Computed values

crystal; space group; case; functional; remark; result; experiment
MgZnO2; C2/m; -2% uniaxial strain along [010]; MACE-MPA-0+D3(BJ) (machine-learned potential); -; average volume per atom 9.5 A^3/atom; -
YPdGe2; No. 166; -; MACE-MPA-0 (machine-learned potential); -; "arithmetic mean of the Voigt and Reuss shear moduli 30.65 GPa; Young's modulus (Voigt–Reuss–Hill average) 83.84 GPa; single-crystal elastic constant C11 172.4 GPa; single-crystal elastic constant C12 87.44 GPa; single-crystal elastic constant C13 70.01 GPa; single-crystal elastic constant C33 155.8 GPa"; -
TiNbGe; No. 59; lattice parameters set to TiMoGe values; optB88-vdW; -; electronic density of states near the Fermi level (within about 0.2 eV) 0.740 states/eV per atom; -
chalcopyrite AgGaTe2; -; -; optB88-vdW; -; average volume per atom 32.3 A^3/atom; volume = 29.51 Å³/atom (diffraction)
Ga4As2BiP; No. 82; -; GFN1-xTB (tight binding); without LO-TO splitting; highest-frequency Γ mode without LO–TO splitting 258 cm^-1; -
VSi; No. 198; -; DFT-PBEsol; -; average volume per atom 12.9 A^3/atom; -
TaCoAl; No. 74; -; MACE-MPA-0 (machine-learned potential); -; lowest ω_opt(Γ) (< 0 if imaginary) 62.99 cm^-1; -
ZnIn2SnN4; No. 82; -; DFT-PBEsol; without LO-TO splitting; highest-frequency Γ mode without LO–TO splitting 606 cm^-1; -
CdAgPO4; No. 82; -; MACE-MPA-0 (machine-learned potential); -; "arithmetic mean of the Voigt and Reuss shear moduli 10.06 GPa; Young's modulus (Voigt–Reuss–Hill average) 28.37 GPa; single-crystal elastic constant C11 77.94 GPa; single-crystal elastic constant C12 52.77 GPa; single-crystal elastic constant C13 49.07 GPa; single-crystal elastic constant C33 48.28 GPa"; -
ordered MgS0.5Se0.5; No. 115; -2.4% [001] uniaxial strain; DFT-PBEsol; -; average volume per atom 24.2 A^3/atom; -
ordered In0.5Ga0.5N; No. 156; -3% [0001] uniaxial strain; DFT-PBEsol; -; calculated minimum direct band gap 0.461 eV; In0.5Ga0.5N (alloy, wurtzite, P63mc): band gap = 1.75 eV (film, 295 K, optical absorption)
ZrTaC; P21/m; -; DFT-HSE06; -; ΔHf -0.70 eV/atom; -
Zr2Si3C5; No. 44; -; PET-OMat-S (machine-learned potential); -; ΔHf -0.13 eV/atom; -
RhPdAs; No. 129; -; HISS; -; calculated energy gap 0.00 eV; -
In4Sb2S3; P-3m1; -; rVV10; -; electronic density of states near the Fermi level (within about 0.2 eV) 0.433 states/eV per atom; -
WTa3; No. 71; -; rev-vdW-DF2; -; electronic density of states near the Fermi level (within about 0.4 eV) 1.077 states/eV per atom; -